LAK gives Zn substituting for B in calcite LuBO3 (R-3c) (25% Zn) (remark: doubtful) a total spin magnetic moment of the cell of 1 μB. PBEsol predicts that the (110) surface of B1 RbH (10.5-Å-thick slab) has a separation of the film's two opposite outermost atomic planes of 8.236 angstrom and a shortest interatomic distance d_min of 2.832 angstrom. PET-MAD-S 1.6 (machine-learned potential) gives ordered Cs0.75K0.25F (Pm-3m, No. 221) (remark: doubtful: the cell and its end members may not have kept one structure) a ΔE_mix vs. Fm-3m CsF and Fm-3m KF of 43.29 meV atom⁻¹. PBEsol predicts that a Sb_Mg center in MgHg2STe2 (P3m1, No. 156) (1/4 substitution) has a substitution energy of 2.8 eV. r2SCAN gives the (110) surface of Ac (Fm-3m) (9.8 Å film) (remark: doubtful) a density of states within about 0.2 eV of the Fermi energy of 1.750 states/eV per atom. PBEsol predicts that the (0001) surface of hcp Ag (11.8-Å-thick slab) has a surface energy σ of 1.0 J/m2. When Ag (Fm-3m) is measured, the mean surface energy is 1.13 J/m² (solid-vapor interface). PET-OMAD-S (machine-learned potential) gives ordered Al0.75Ga0.25P0.5As0.5 (Pm, No. 6) an arithmetic mean of the Voigt and Reuss shear moduli of 39.37 GPa, a Young's modulus (Voigt–Reuss–Hill average) of 100.3 GPa, a ΔE_mix vs. Pmn21 Al2PAs and Pmn21 Ga2PAs of -0.698 meV atom⁻¹, a Poisson's ratio (Hill) of 0.274, an estimated Vickers hardness (empirical correlation) of 5.946 GPa and an aggregate compressional wave velocity VP of 6.025 km/s. LDA gives a N_O center in tetragonal rutile SnO2 (+3% equibiaxial strain parallel to (001), N doping level 12.5%) a total spin magnetic moment of the cell of 1 μB and a largest local spin magnetic moment μ_spin of 0.676 μB. HSE06 gives the (110) surface of diamond cubic Si (Fd-3m, No. 227) (H-terminated 9.6 Å slab) a conduction band minimum below the vacuum level of 3.4 eV. LDA predicts that Ga6Te4SeS (Cm, No. 8) has a me* of 0.27 m_0. PET-OMat-S (machine-learned potential) gives Zn4Se3S (Pm-3m) a formation energy from the elements of -0.4 eV atom⁻¹. PBE+SOC gives the (001) surface of SnC (Fm-3m) (7.1 Å film) a WF of 4.3 eV. HSE06@PBE gives a neutral Sn vacancy in CdSnF6 (R-3) (under +1.2% of biaxial strain in the (0001) plane, 32-atom cell) a calculated energy of the lowest unoccupied state relative to the highest occupied state of 3.494 eV and a largest local spin magnetic moment μ_spin of 0.734 μB. TPSS gives a neutral Co-on-Zr antisite in ZrCo2 (Fd-3m) (24-atom cell, Co-rich) (remark: doubtful: it includes the strain energy of another functional's geometry) a formation energy E_f of 0.0 eV. PBEsol gives HfTi2N3 (I4/mmm) a density of states within about 0.2 eV of the Fermi energy of 0.363 states/eV per atom. optB88-vdW gives WNbS2Se2 (P3m1, No. 156) a density of states within about 0.4 eV of the Fermi energy of 0.383 states/eV per atom. r2SCAN predicts that the (001) surface of rock-salt NaI (12.8-Å-thick slab) has a conduction band minimum below the vacuum level of 1.7 eV. Measurements on NaI (Fm-3m) find an electron affinity of 1.5 eV. PBE predicts that a Sb_Zn center in smithsonite (ZnCO3) (1/6 substitution) has a length of lattice vector a of 4.771 angstrom, a c-axis length of 16.11 angstrom, an average of the 6 shortest interatomic distances from the doping site of 2.470 angstrom and a volume change per atom of 8.149 %. PBE gives rock-salt AlN an aggregate compressional wave velocity VP of 11.55 km/s, an isotropic aggregate VS of 7.373 km/s and a Debye temperature ΘD from the average sound velocity of 1187 K. Experimentally, AlN (P63mc) has a longitudinal speed of sound of 10400 m/s (single crystal, thickness extensional mode) and a transverse speed of sound of 6.4 km/s (from the single-crystal elastic constants). Experimentally, AlN (wurtzite, P63mc) has a Debye temperature of 950 K (0 K, calorimetric). PBEsol gives Fe5CoNi4 (P2/m) a density of states within about 0.2 eV of the Fermi energy of 0.798 states/eV per atom, a spin polarization around the Fermi energy of -30.76 % and a largest local spin magnetic moment μ_spin of 2.512 μB. PBE gives Mg3Sn (P63/mmc) (remark: doubtful: it includes the strain energy of another functional's geometry) a formation energy from the elements of -0.1 eV atom⁻¹. PBEsol gives ordered In0.25Al0.75As0.25P0.25Sb0.5 (Cm, No. 8) a me* of 0.28 m_0. PBEsol gives KCuMnS2 (I-4m2, No. 119) an elastic tensor component C44 of 12.51 GPa, a largest local spin magnetic moment μ_spin of 4.037 μB, a Poisson's ratio (Hill) of 0.286, an aggregate compressional wave velocity VP of 4.208 km/s, an isotropic aggregate VS of 2.303 km/s and a Debye temperature ΘD from the average sound velocity of 282.9 K. LDA predicts that the (100) surface of Au (I4/mmm) (11.9 Å film) has an average distance from each atom to its closest neighbor of 2.780 angstrom, a separation of the film's two opposite outermost atomic planes of 10.13 angstrom and a shortest interatomic distance d_min of 2.763 angstrom. PBEsol predicts that fcc Al has a K0 of 82 GPa. Experiment gives it a bulk modulus of 70 GPa (typical value). PBEsol predicts that a slab cut parallel to the (100) plane of MgGeO3 (thickness t ≈ 11 Å (ordered-cell indices), Se substitution at the outermost O sites) has an average distance from each atom to its closest neighbor of 1.976 angstrom, a separation of the outermost nuclei along the surface normal of 11.71 angstrom and a minimum distance d_min from a substitution site to any atom in the rest of the slab of 2.472 angstrom. LDA predicts that a 2D form of BaZrTe6 (Amm2, No. 38) (number of layers: 2) has a density of states within about 0.2 eV of the Fermi energy of 0.406 states/eV per atom. PBE gives the (010) surface of YHfCoNi (Pmc2_1, No. 26) (5.1-Å-thick slab) a density of states within about 0.2 eV of the Fermi energy of 0.798 states/eV per atom. PET-OMAD-S (machine-learned potential) predicts that the (11-20) surface of MgSnAs2 (R3m, No. 160) (4.3-Å-thick slab) has a surface energy σ of 0.5 J/m2. r2SCAN predicts that the (11-20) surface of ZrTiVN3 (P3m1) (9.1 Å film) has a surface energy σ of 2.4 J/m2. PBE+D3(BJ) predicts that PtTe2 (P-3m1) has a length of lattice vector a of 4.050 angstrom and a c-axis length of 5.100 angstrom. As measured, it has a = 4.026, c = 5.221 Å (Cd(OH)2 type, 293 K, X-ray powder diffraction). r²SCAN+rVV10 predicts that the (11-20) surface of C2Si (P3m1) (7.3 Å film) has a WF of 4.9 eV.